Calculated properties

Calculations on Ru<sub>4</sub>Pd<sub>5</sub> (space group I4/mmm) with GAM yield a cell volume per atom of 14.9 Å³/atom.
Calculations on ordered Si<sub>0.375</sub>Ge<sub>0.625</sub> (space group R3m) (under biaxial strain of +1.5% in the (0001) plane) with LDA yield a calculated energy gap of 0.19 eV.
With WC, we obtain for Ge2TeS3 (space group C2) (+1% uniaxial strain along [010], other dimensions held) a m<sub>e</sub>* of 0.91 m₀.
With r²SCAN, we obtain for ScAg<sub>2</sub>O<sub>4</sub> (space group I4<sub>1</sub>/a) (+0.75% strain applied along the [001] axis) a strain energy E<sub>s</sub> of 0.383 meV/atom and a uniaxial stress (tension positive) of 1.487 GPa.
Calculations on SrCd3Al2 (space group P6/mmm) with HSE06 yield a calculated energy gap of 0.00 eV.
With HSE06, we obtain for CdGa4P4S (space group R3m) (+0.75% biaxial strain in the (10-10) plane) a cell volume per atom of 21.4 Å³/atom.
Calculations on ordered Mg<sub>0.6</sub>Hg<sub>0.4</sub>Se<sub>0.2</sub>Te<sub>0.8</sub> (space group R3m) with HSE06 yield an E<sub>f</sub> of -0.77 eV per atom.
With r²SCAN, we obtain for Cu<sub>4</sub>GaGe<sub>3</sub> (space group R3) an electronic DOS in a window of about ±0.2 eV centered on the Fermi energy of 0.305 states/eV per atom.
Calculations on Sc<sub>2</sub>Pd<sub>6</sub>B (space group Fm-3m) with LDA yield a softest optical mode frequency at q = 0 (negative if unstable) of 87.99 1/cm.
Calculations on ordered Mg<sub>0.5</sub>Cd<sub>0.5</sub>Zn<sub>2</sub>Rh<sub>4</sub>Ge (space group I4/mmm) with LDA yield an electronic DOS in a window of about ±0.4 eV centered on the Fermi energy of 0.360 states/eV per atom.
Calculations on BaCu3O4 (space group Cmmm) (-2.25% uniaxial strain along [100]) with PBEsol (remark: doubtful) yield a net magnetic moment μ of 0.05 μB per atom.
Calculations on Sc4PdCu2Ga (space group R-3m) with r²SCAN yield an electronic DOS in a window of about ±0.2 eV centered on the Fermi energy of 0.671 states/eV per atom.
Calculations on magnesium metatitanate (space group R-3c) with SevenNet-l3i5 (machine-learned potential) yield a cell volume per atom of 10.5 Å³/atom. As measured, MgTiO3 (R-3) has a volume of 10.25 Å³/atom (diffraction).
Calculations on Ag2ZnSiS4 (space group I-4) with PET-MAD-S 1.6 (machine-learned potential) (remark: without LO-TO splitting) yield a highest optical phonon frequency at Γ of 473 1/cm.
Calculations on NbSn (space group I4/mmm) (+0.8% strain applied along the [001] axis) with PBEsol yield a cell volume per atom of 22.1 Å³/atom.
With SCAN, we obtain for germanium monoselenide (space group P6<sub>3</sub>/mmc) (under biaxial strain of -1.2% in the (10-10) plane) a calculated energy gap of 0.00 eV. As measured, unstrained GeSe (orthorhombic) has a band gap of 1.2 eV (approximate value).